Calculated properties

MgCd₂Se₃ (space group #156) by r2SCAN (remark: without LO-TO splitting) => top zone-centre optical mode 316 cm-1
CdHg3Se4 (space group R3m), at 0.5 GPa by Stillinger-Weber (force field) (remark: without LO-TO splitting) => top zone-centre optical mode 250 cm-1
AuCuGa₂Se₄ (space group #82), using the AuCuIn₂Se₄ cell parameters by r2SCAN (remark: without LO-TO splitting) => top zone-centre optical mode 203 cm-1
ordered Sn₀.₅Si₀.₅S₀.₅Se₁.₅ (space group #156) by r²SCAN+D3(BJ) (remark: without LO-TO splitting) => top zone-centre optical mode 446 cm-1
Pb2IrBiO6 (space group R-3) by r2SCAN (remark: without LO-TO splitting) => top zone-centre optical mode 633 cm-1
ScInN2 (space group R3m), -1% biaxial strain in the (0001) plane by r2SCAN (remark: without LO-TO splitting) => top zone-centre optical mode 602 cm-1
strontium pyrovanadate (space group #12) by PET-MAD-S 1.6+D3(BJ) (machine-learned potential) (remark: without LO-TO splitting) => top zone-centre optical mode 905 cm-1
Sr₂AsPS₆ (space group #146) by MACE-MPA-0+D3(BJ) (machine-learned potential) (remark: without LO-TO splitting) => top zone-centre optical mode 541 cm-1
ordered In₀.₂Al₀.₈P₀.₂As₀.₈ (space group #160) by PBEsol (remark: without LO-TO splitting) => top zone-centre optical mode 427 cm-1
MgHfIrIn (space group #216) by SevenNet-0 (machine-learned potential) (remark: without LO-TO splitting) => top zone-centre optical mode 228 cm-1
titanium orthosilicate (space group #82), +1% biaxial strain parallel to (001) by PBEsol (remark: without LO-TO splitting) => top zone-centre optical mode 1063 cm-1
ordered AlAs₀.₈Sb₀.₂ (space group #160) by r2SCAN (remark: without LO-TO splitting) => top zone-centre optical mode 387 cm-1
silver aluminum sulfide (space group #115) by PBEsol (remark: without LO-TO splitting) => top zone-centre optical mode 456 cm-1
ScVO4 (space group P2/c), at 6 GPa by r2SCAN (remark: without LO-TO splitting) => top zone-centre optical mode 883 cm-1 [experiment: ScVO4 (I41/a) at ambient pressure: highest zone-centre phonon 826.1 cm⁻¹ (powder, Raman)]
h-boron nitride, shear strain of +3% between the [11̄00] and [0001] directions by GFN1-xTB (tight binding) (remark: doubtful: the differences between the cells may be largely numerical noise or rounding; without LO-TO splitting) => top zone-centre optical mode 1254 cm-1 [experiment: unstrained BN (hexagonal, AA' stacking, P63/mmc): highest zone-centre phonon 1367 cm⁻¹ (infrared spectroscopy)]
KRb₂TlCl₆ (space group #148) by SG4 (remark: without LO-TO splitting) => top zone-centre optical mode 247 cm-1
ordered Cs₁.₅K₀.₅AuAs₀.₅P₀.₅ (space group #6), -2% biaxial strain parallel to (001) by r2SCAN (remark: without LO-TO splitting) => top zone-centre optical mode 293 cm-1
CaCd₂Zn₂Te₅ (space group #160), +1.5% [0001] uniaxial strain, lateral dimensions fixed by HSE06 (remark: without LO-TO splitting) => top zone-centre optical mode 224 cm-1
TiNb₂N (space group #129), using the HfNb₂N cell parameters by r2SCAN (remark: without LO-TO splitting) => top zone-centre optical mode 610 cm-1
YMn₂Zn (space group #160) by PBEsol (remark: without LO-TO splitting) => top zone-centre optical mode 316 cm-1
Ba₂ZnH₆ (space group #164) by PBEsol (remark: without LO-TO splitting) => top zone-centre optical mode 1200 cm-1
Sr2CaO3 (space group P-3m1) by PBEsol (remark: without LO-TO splitting) => top zone-centre optical mode 467 cm-1
MoSi2-type OsAl₂ by r2SCAN (remark: without LO-TO splitting) => top zone-centre optical mode 475 cm-1
Ag₃NbS₂TeSe (space group #8), biaxially strained by +2% in the (001) plane, cell otherwise fixed by r2SCAN (remark: without LO-TO splitting) => top zone-centre optical mode 394 cm-1